Computed values

Within PET-OMat-S (machine-learned potential), InGaPSb in P3m1, #156 is found to have a volume of 28.4 Å³/atom.

Within SCAN, TiGeO4 in P63mc is found to have a computed band gap of 4.88 eV.

Fe2Co3Pd3 in R-3m, #166 was studied in SevenNet-0 (machine-learned potential), where its formation energy equals 0.02 eV/atom.

cobalt phosphorus trisulfide in C2/m, #12 was studied in rev-vdW-DF2, where its formation energy equals -0.36 eV/atom.

In2ScAlAs4 in P3m1, #156 was studied in PET-OMat-S (machine-learned potential), where its elastic constant C44 equals 14.05 GPa.

ordered GaP0.25As0.75 in Amm2, #38 was studied in DFT-PBEsol (remark: without LO-TO splitting), where its highest zone-center phonon frequency equals 340 cm-1.

Ti3Ir3GeSi2 in P-62m, #189 was studied in PET-OMat-S (machine-learned potential) (remark: without LO-TO splitting), where its highest zone-center phonon frequency equals 425 cm-1.

In experiments on TiRu (Pm-3m), the melting point is 2120 °C (CsCl type). B2 TiRu was studied in DFT-PBEsol, where its density of states within about 0.2 eV of the Fermi level equals 0.254 states/eV per atom, its mean Fermi velocity equals 7.363 10⁵ m/s and its melting point equals 2493 K.

Within DFT-PBEsol, AlSc5GaN7 in Cm, #8 is found to have a volume of 10.6 Å³/atom.

Within DFT-PBE, CoRu3Si4 in Pm, #6 (keeping the CoNi3Si4 lattice) is found to have a density of states within about 0.2 eV of the Fermi level of 0.641 states/eV per atom.

MnVAs2Br2 in Pm (at 1 GPa) was studied in DFT-PBE, where its density of states within about 0.2 eV of the Fermi level equals 0.434 states/eV per atom, its spin polarisation near the Fermi level equals -0.80 % and its largest spin moment on one atom equals 2.781 μB.

Zr3Si3N8 in P-6, #174 (biaxially strained by -1.6% in the (0001) plane) was studied in DFT-PBE, where its lattice constant a equals 8.264 Å, its lattice constant c equals 3.200 Å, its density equals 4.124 g/cm³, its mean distance to the nearest neighbour equals 1.836 Å, its shortest distance from Zr to its first shell of neighbours equals 2.005 Å and its longest distance from Zr to its first shell of neighbours equals 2.116 Å.

MnFe2Co in P3m1, #156 was studied in r²SCAN+rVV10, where its computed band gap equals 0.00 eV.

Ba2SrTi3O9 in P4/mmm (+0.5% uniaxial strain along [001]) was studied in hybrid DFT (HSE06), where its computed smallest direct gap equals 3.326 eV.

Within DFT-PBE, ScHF2 in P4/mmm is found to have a formation energy of -2.75 eV/atom.

Within HSE06@PBE, Ba3HfZr2O9 in Cmmm, #65 is found to have a computed band gap of 5.07 eV.

Within WC, ordered Hf0.25Ti0.75O2 in Cm, #8 is found to have a hole mass (harmonic mean over directions) of 3.089 m_e.

cesium cadmium fluoride in Pm-3m, #221 (keeping the CsPbF3 lattice) was studied in DFT (LDA), where its mean distance to the nearest neighbour equals 2.554 Å and its mean distance from the Cd site to its 6 nearest neighbours equals 2.359 Å.

In the lab, unstrained HgI (I4/mmm) shows a volume of 34.92 Å³/atom (150 K, diffraction). moschelite (HgI) in I4/mmm (+1.5% uniaxial strain along [100]) was studied in BLYP+D3(BJ), where its volume equals 31.3 Å³/atom.

Within DFT (LDA), PbSiCSn in P3m1, #156 (pressure: 2 GPa) is found to have a density of states within about 0.4 eV of the Fermi level of 0.347 states/eV per atom.

Within DFT-PBEsol, Sr3ReH7 in P63/mmc (-3% uniaxial strain along [0001]) (remark: doubtful) is found to have a hole mass (harmonic mean over directions) of 1.496 m_e.

When unstrained MnSi (cubic B20, P213) is measured, the ordered moment is 0.4 μB (for Mn, helimagnetic ordered state). B20 MnSi in P213 (-0.8% biaxial strain in the (001) plane) was studied in DFT-PBEsol, where its density of states within about 0.2 eV of the Fermi level equals 0.701 states/eV per atom, its spin polarisation near the Fermi level equals -32.13 %, its largest spin moment on one atom equals 0.905 μB, its energy relative to the unstrained cell equals 2.250 meV/atom and its mean in-plane stress, positive in tension equals -3.817 GPa.

Within WC, In2Al2P3As in R3m (on the lattice of In2Ga2P3As) is found to have a computed band gap of 0.78 eV.

Within PBEsol+U, rutile vanadium dioxide (keeping the TiO2 lattice) is found to have a largest spin moment on one atom of 1.094 μB.

MgLu2In in Fm-3m was studied in r²SCAN+rVV10, where its computed band gap equals 0.00 eV.

Within DFT-PBEsol, indium niobate in P-4m2, #115 (pressure: 2 GPa) is found to have a computed band gap of 1.99 eV.

Within DFT-PBEsol, Al4N3P in Amm2, #38 is found to have a density of states within about 0.2 eV of the Fermi level of 0.074 states/eV per atom.

Within PET-OMAD-S (machine-learned potential), HfTi3Si2Ge2 in Pm, #6 (-3.6% uniaxial deformation along [100]) is found to have an energy relative to the unstrained cell of 16.26 meV/atom and a uniaxial stress, positive in tension of -9.373 GPa.

Experimentally, unstrained HfS0.4Se1.6 (alloy, CdI2-type layered hexagonal, P-3m1) has a band gap of 1.35 eV (300 K, optical absorption). Within HSE06@PBE, ordered HfS0.4Se1.6 in P-3m1, #164 ((0001) plane strained biaxially by +3%, remaining dimensions unchanged) is found to have a computed band gap of 1.35 eV.

Within MACE-MPA-0 (machine-learned potential), Sr2HfTiO6 in Amm2, #38 is found to have a volume of 13.4 Å³/atom.

SrAl2HfO6 in Imm2, #44 was studied in DFT-PBEsol, where its mean electron effective mass equals 1.16 m_e.

Within DFT-PBE, Ti6V13Ga7 in R-3m, #166 is found to have a net magnetic moment of 0.00 μB/atom.